compound  symmetry  system  theory  remark  result  experiment
AgInTe2  I-42d, tetragonal  under 1 GPa pressure  PBEsol  without LO-TO splitting  highest-frequency Γ mode without LO–TO splitting 171 1/cm  AgInTe2 (I-42d) at ambient pressure: highest zone-centre phonon 168 cm⁻¹ (far-infrared reflectivity)
HfNi2Si2  I4/mmm, tetragonal  -  r²SCAN-L  -  volume 13.4 Å³ per atom  -